[HSE06+D3(BJ)] ZrSn3SSe7 (P3m1): calculated band gap = 0.94 eV
[DD-r²SCANH] CaAl2S4 (calcium thioaluminate) (I422): calculated band gap = 5.42 eV [experiment: CaAl2S4 (Fddd): optical gap 4.83 eV (at 13 K, by optical absorption, on a single crystal)]
[M05] CsSrTlI6 (P312), on the lattice of CsSrInI6: calculated band gap = 2.91 eV
[optB88-vdW] ordered Li0.2K0.4Rb0.4F (C2/m): calculated band gap = 5.77 eV
[GW (G0W0 from r²SCAN)] AgLi2LaP2 (P-3m1), uniaxial [0001] strain of -1.5%: calculated band gap = 0.70 eV
[DFT-LDA] ordered Hf0.25Zr0.5Ti0.25N (Pmmm): calculated band gap = 0.00 eV
[DFT (PBEsol)] Zr3W (Immm): calculated band gap = 0.00 eV
[HSE06 hybrid DFT] IrPtAl2 (Cmme): calculated band gap = 0.00 eV
[SG4] V2IrCu (P4/mmm): calculated band gap = 0.00 eV
[HSE12s] Sr3FeCu2O6 (C2/m), in the Ca3FeCu2O6 lattice (remark: doubtful): calculated band gap = 0.99 eV
[HISS] NbZr3C4 (Pmmm): calculated band gap = 0.00 eV
[PBEsol+DMFT] Ru5Ga (Cmmm): calculated band gap = 0.00 eV
[r2SCAN meta-GGA] ZrNbMoRu (F-43m): calculated band gap = 0.00 eV
[DFT (PBEsol)] TiMoGe4 (F222): calculated band gap = 0.00 eV
[mBEEF] Sr2Ca4TeSe5 (C2/m): calculated band gap = 2.61 eV
[r²SCAN50] InAl2BN4 (P-42m), at a pressure of 10 GPa: calculated band gap = 6.54 eV
[optPBE-vdW] Sn2Te3 (C2/m): calculated band gap = 0.00 eV
[HSE06 hybrid DFT] HfZr3CN3 (P3m1): calculated band gap = 0.00 eV
[HSE06 hybrid DFT] TiVMo2O6 (R3), +1.2% biaxial strain in the (0001) plane (remark: doubtful): calculated band gap = 1.20 eV
[HSE12s] VCrB2 (Amm2): calculated band gap = 0.00 eV
[HISS] 8H-zinc monosulfide (P63mc), (10-10) plane strained biaxially by -1.2%: calculated band gap = 3.98 eV [experiment: unstrained ZnS (8H, P63mc): band gap 3.83 eV]
[evGW@r²SCAN] Cd3SnS2Te2 (P3m1), at a pressure of 6 GPa: calculated band gap = 1.07 eV
[LDA (VWN)] Ta3WCo2 (Fmm2): calculated band gap = 0.00 eV
[HSE06 hybrid DFT] ScNbS4 (P2/c): calculated band gap = 1.10 eV
[TPSS] MgSnPSb (I212121), in the MgSnPAs lattice: calculated band gap = 0.64 eV
[DFT (PBEsol)] V2MnIr2Ru (I4mm): calculated band gap = 0.00 eV
[r2SCAN meta-GGA] HfNb2C3 (P-3m1): calculated band gap = 0.00 eV
[DFT (PBEsol)] RbNa2NbO4 (I-42m): calculated band gap = 4.13 eV
[HSE06+D3] SiBiSe3 (P-31m), in the SiBiTe3 lattice: calculated band gap = 1.19 eV
[PBEsol+DMFT] Ni2AlGa (P4/mmm): calculated band gap = 0.00 eV
[HSE06 hybrid DFT] ordered K2Si0.5Ge0.5As2 (I222): calculated band gap = 1.55 eV
[HISS] Nb2WB6 (R-3m): calculated band gap = 0.00 eV